Computed values

TaSi (Fm-3m, No. 225) by MACE-MPA-0 (machine-learned potential) => shear modulus (VRH average) 102.9 GPa, E_Hill 237.4 GPa, elastic tensor component C11 440.1 GPa, elastic tensor component C12 -48.88 GPa, elastic tensor component C44 52.49 GPa, Poisson's ratio (Voigt–Reuss–Hill average) 0.153
ZnHg2S3 (P3m1, No. 156) by GGA-PBE (remark: doubtful: the k-mesh, or the interpolation on it, may be too coarse) => shear modulus (VRH average) 17.82 GPa, E_Hill 48.17 GPa, elastic tensor component C11 78.21 GPa, elastic tensor component C12 40.98 GPa, elastic tensor component C13 37.78 GPa, elastic tensor component C33 98.35 GPa
Mo3Pt (Pm-3m) by MACE-MPA-0 (machine-learned potential) => shear modulus (VRH average) 80.33 GPa, E_Hill 219.7 GPa, elastic tensor component C11 351.4 GPa, elastic tensor component C12 238.2 GPa, elastic tensor component C44 101.6 GPa, Poisson's ratio (Voigt–Reuss–Hill average) 0.367
MnZnTe2 (C2/m, No. 12) by MACE-MPA-0 (machine-learned potential) => shear modulus (VRH average) 23.81 GPa, E_Hill 61.56 GPa, highest Γ-point phonon frequency of the simulation cell 168.2 cm⁻¹, Poisson's ratio (Voigt–Reuss–Hill average) 0.293, polycrystalline P-wave velocity 3.554 km/s, speed of sound (shear waves, polycrystal) 1.924 km/s
wurtzite InAs (P6_3mc, No. 186) by GGA-PBE (remark: doubtful) => shear modulus (VRH average) 23.13 GPa, E_Hill 59.86 GPa, elastic tensor component C11 81.05 GPa, elastic tensor component C12 38.03 GPa, elastic tensor component C13 24.94 GPa, elastic tensor component C33 97.38 GPa; vs experiment: InAs (F-43m): shear modulus 29.5 GPa (isotropic average of measured elastic constants), Young's modulus 74 GPa
In2YN3 (P-3m1, No. 164) by GGA-PBE => shear modulus (VRH average) 84.39 GPa, E_Hill 214.5 GPa, elastic tensor component C11 298.5 GPa, elastic tensor component C12 97.11 GPa, elastic tensor component C13 80.48 GPa
AlIn3Sc3N7 (Cm, No. 8) by MACE-MPA-0 (machine-learned potential) => shear modulus (VRH average) 107.1 GPa, E_Hill 268.3 GPa, Poisson's ratio (Voigt–Reuss–Hill average) 0.253, polycrystalline P-wave velocity 7.276 km/s, speed of sound (shear waves, polycrystal) 4.186 km/s, elastic Debye temperature θD 609.2 K
Au2O3Cl (R-3m, No. 166) by SevenNet-0 (machine-learned potential) => shear modulus (VRH average) 10.00 GPa, E_Hill 28.54 GPa, elastic tensor component C11 75.24 GPa, elastic tensor component C12 45.96 GPa, elastic tensor component C13 66.13 GPa, elastic tensor component C33 125.1 GPa
LaGdO3 (P3m1, No. 156) by SevenNet-0 (machine-learned potential) => shear modulus (VRH average) 28.67 GPa, E_Hill 79.51 GPa, elastic tensor component C11 190.8 GPa, elastic tensor component C12 124.9 GPa, elastic tensor component C13 78.68 GPa, elastic tensor component C33 140.7 GPa
Ba2NbPbO6 (P4/mmm) by MACE-MPA-0 (machine-learned potential) => shear modulus (VRH average) 55.64 GPa, E_Hill 142.8 GPa, elastic tensor component C11 220.8 GPa, elastic tensor component C12 63.88 GPa, elastic tensor component C13 58.65 GPa, elastic tensor component C33 186.8 GPa
Na2TaNbO6 (R3) by r²SCAN => shear modulus (VRH average) 67.26 GPa, E_Hill 172.3 GPa, elastic tensor component C11 242.5 GPa, elastic tensor component C12 80.59 GPa, elastic tensor component C13 78.37 GPa
AlNaGe (F-43m, No. 216) by LDA => shear modulus (VRH average) 36.84 GPa, E_Hill 89.56 GPa, elastic tensor component C11 111.7 GPa, elastic tensor component C12 22.86 GPa, elastic tensor component C44 32.49 GPa
rock salt SrS by PET-MAD-S 1.6+D3(BJ) (machine-learned potential) => shear modulus (VRH average) 36.13 GPa, E_Hill 88.82 GPa, elastic tensor component C11 125.9 GPa, elastic tensor component C12 19.01 GPa, elastic tensor component C44 27.68 GPa, Poisson's ratio (Voigt–Reuss–Hill average) 0.229
CrAgS2 (P-3m1, No. 164) by GGA-PBEsol => shear modulus (VRH average) 16.63 GPa, E_Hill 47.24 GPa, elastic tensor component C11 145.7 GPa, elastic tensor component C12 71.04 GPa, elastic tensor component C13 79.58 GPa, elastic tensor component C33 137.0 GPa
Pd6FeMn (Fm-3m, No. 225) by PET-OMat-S (machine-learned potential) => shear modulus (VRH average) 60.71 GPa, E_Hill 160.9 GPa, elastic tensor component C11 197.5 GPa, elastic tensor component C12 130.8 GPa, elastic tensor component C44 90.65 GPa
GeO2 (C2/m, No. 12) by SevenNet-l3i5 (machine-learned potential) => shear modulus (VRH average) 58.73 GPa, E_Hill 157.2 GPa; vs experiment: GeO2 (amorphous): Young's modulus 43.1 GPa; GeO2 (amorphous, vitreous): shear modulus 18.1 GPa (298 K)
Zn3SSe2 (I-4m2, No. 119) by Stillinger-Weber (force field) => shear modulus (VRH average) 32.29 GPa, E_Hill 84.91 GPa, elastic tensor component C11 115.3 GPa, elastic tensor component C12 49.51 GPa, elastic tensor component C13 61.03 GPa, elastic tensor component C33 113.6 GPa
NbW4GeSi9 (I4mm) by MACE-MPA-0 (machine-learned potential) => shear modulus (VRH average) 173.0 GPa, E_Hill 426.8 GPa, elastic tensor component C11 452.4 GPa, elastic tensor component C12 184.3 GPa, elastic tensor component C13 144.0 GPa, elastic tensor component C33 555.4 GPa
GaBiAsSb (R3m, No. 160) by MACE-MPA-0 (machine-learned potential) => shear modulus (VRH average) 13.38 GPa, E_Hill 36.02 GPa, elastic tensor component C11 59.49 GPa, elastic tensor component C12 32.32 GPa, elastic tensor component C13 32.88 GPa, elastic tensor component C33 42.47 GPa
ordered Ti0.5Hf0.5N (P-6m2, No. 187) by PET-OMat-S (machine-learned potential) => shear modulus (VRH average) 85.23 GPa, E_Hill 225.1 GPa, Poisson's ratio (Voigt–Reuss–Hill average) 0.320, polycrystalline P-wave velocity 6.213 km/s, speed of sound (shear waves, polycrystal) 3.194 km/s, elastic Debye temperature θD 457.2 K
ordered Mg0.5Zn0.5Li3 (P4/mmm, No. 123) by PET-OMAD-S (machine-learned potential) => shear modulus (VRH average) 8.13 GPa, E_Hill 21.58 GPa, elastic tensor component C11 40.96 GPa, elastic tensor component C12 3.67 GPa, elastic tensor component C13 18.93 GPa, elastic tensor component C33 22.86 GPa
ordered Zr2In0.5Al0.5C (P-6m2, No. 187) by PET-OMat-S (machine-learned potential) => shear modulus (VRH average) 77.71 GPa, E_Hill 189.7 GPa, elastic tensor component C11 228.1 GPa, elastic tensor component C12 66.93 GPa, elastic tensor component C13 51.96 GPa, elastic tensor component C33 222.1 GPa
MnTe (Cmc2_1, No. 36) by r²SCAN => shear modulus (VRH average) 11.88 GPa, E_Hill 32.47 GPa, largest local spin magnetic moment μ_spin 4.370 μ_B, Poisson's ratio (Voigt–Reuss–Hill average) 0.366, polycrystalline P-wave velocity 3.422 km/s, speed of sound (shear waves, polycrystal) 1.572 km/s; vs experiment: MnTe (F-43m): Young's modulus 34 GPa (film, nanoindentation on the); MnTe (NiAs type, P63/mmc): ordered moment 5 μB (for Mn); MnTe (hexagonal, P63/mmc): longitudinal speed of sound 3.42 km/s (82 K, in 40 kOe magnetic field), transverse speed of sound 1.83 km/s (81 K, in 40 kOe magnetic field)
SnSi3 (R-3m) by GGA-PBEsol => shear modulus (VRH average) 44.12 GPa, E_Hill 110.7 GPa, elastic tensor component C11 142.0 GPa, elastic tensor component C12 48.78 GPa, elastic tensor component C13 37.88 GPa, elastic tensor component C33 142.7 GPa
ordered Hg0.5Zn0.5S (P4/mmm, No. 123) by PET-OMAD-S (machine-learned potential) => shear modulus (VRH average) 32.81 GPa, E_Hill 87.13 GPa, elastic tensor component C11 128.0 GPa, elastic tensor component C12 63.26 GPa, elastic tensor component C13 60.76 GPa, elastic tensor component C33 132.6 GPa
Hf2TiC3 (P-3m1) by PET-MAD-S 1.6 (machine-learned potential) => shear modulus (VRH average) 177.3 GPa, E_Hill 420.0 GPa, elastic tensor component C11 458.7 GPa, elastic tensor component C12 107.3 GPa, elastic tensor component C13 107.5 GPa, elastic tensor component C33 433.5 GPa
Ni2IrPtSi4 (Pm, No. 6) by SevenNet-0 (machine-learned potential) => shear modulus (VRH average) 39.40 GPa, E_Hill 109.0 GPa
Hf2Nb2TaC5 (R3m) by SevenNet-l3i5 (machine-learned potential) => shear modulus (VRH average) 164.9 GPa, E_Hill 412.9 GPa, elastic tensor component C11 482.3 GPa, elastic tensor component C12 158.7 GPa, elastic tensor component C13 184.6 GPa, elastic tensor component C33 478.1 GPa
NaIO2Br2 (Cmcm, No. 63) by SevenNet-0 (machine-learned potential) (remark: doubtful: it relaxed to a cell whose proportions differ from the given one's by over 8%) => shear modulus (VRH average) 5.10 GPa, E_Hill 13.45 GPa, Poisson's ratio (Voigt–Reuss–Hill average) 0.319, polycrystalline P-wave velocity 2.362 km/s, speed of sound (shear waves, polycrystal) 1.219 km/s, elastic Debye temperature θD 134.5 K
SbAlSe2Te (R3m, No. 160) by PBE+D3(BJ) => shear modulus (VRH average) 17.91 GPa, E_Hill 46.39 GPa, elastic tensor component C11 81.15 GPa, elastic tensor component C12 37.11 GPa, elastic tensor component C13 20.26 GPa
wurtzite CdTe (P6_3mc, No. 186) by GGA-PBE => shear modulus (VRH average) 12.99 GPa, E_Hill 34.69 GPa, elastic tensor component C11 53.37 GPa, elastic tensor component C12 28.33 GPa, elastic tensor component C13 22.38 GPa; vs experiment: CdTe (F-43m): shear modulus 13.9 GPa (polycrystal), Young's modulus 36.5 GPa (polycrystal, 298 K, hot-pressed)
Fe3Co2 (Fmmm) by EAM (force field) => shear modulus (VRH average) 63.88 GPa, E_Hill 171.5 GPa, Poisson's ratio (Voigt–Reuss–Hill average) 0.342, polycrystalline P-wave velocity 5.672 km/s, speed of sound (shear waves, polycrystal) 2.778 km/s, elastic Debye temperature θD 412.1 K